GGA-PBE run on ordered Ti2In0.5Al0.5C (P-6m2) finished: density of states within about 0.2 eV of the Fermi energy = 0.329 states/eV per atom
LDA run on GaAlBAs3 (Cm) finished: atomic volume = 19.7 Å^3/atom
LAK run on ordered V3Ge0.5Si0.5 (Pm-3) finished: atomic volume = 13.5 Å^3/atom
MACE-MPA-0 (machine-learned potential) run on Pd2Ni2GeSi3 (Pm) finished: lowest zone-center optical phonon frequency (negative if imaginary) = 104.5 cm-1
GGA-PBE run on PtAu3Bi2Sn2 (P3m1), at 0.5 GPa finished: atomic volume = 24.4 Å^3/atom
HSE run on B1 yttrium antimonide finished: calculated energy band gap = 0.00 eV
GGA-PBE run on IrMoO4 (Cmmm), at 15 GPa (remark: not the ground state) finished: distance from O to its farthest first-shell neighbor = 1.998 Å, volumetric strain = -5.191 %
GGA-PBEsol run on SnGeSi (C2/m) (remark: doubtful) finished: density of states within about 0.2 eV of the Fermi energy = 0.032 states/eV per atom
PET-OMat-S (machine-learned potential) run on CrCoSb4 (P2/m) finished: formation energy from the elements = 0.01 eV/atom
TPSS run on diamond-cubic Ge (Fd-3m) finished: atomic volume = 23.8 Å^3/atom [measured: volume = 22.64 Å³/atom (298 K, diffraction)]
Stillinger-Weber (force field) run on ordered CdS0.5Se0.5 (P3m1), (0001) in-plane biaxial strain of +2.25% finished: strain-induced change in total energy = 9.964 meV per atom, mean biaxial stress (tension positive) = 2.631 GPa
optB88-vdW run on GeSn6C7 (R3m) finished: density of states within about 0.4 eV of the Fermi energy = 0.219 states/eV per atom